First-principles data

When Al3GaIn2N6 (#156) is calculated with PBE, the volume is 12.6 Å³ per atom. When delafossite CuInO2 (R-3m) (-0.8% biaxial strain in the (11-20) plane) is calculated with SevenNet-l3i5 (machine-learned potential), the volume is 14.1 Å³ per atom. Experimentally, unstrained CuInO2 (R-3m) has a volume of 13.60 Å³/atom (diffraction).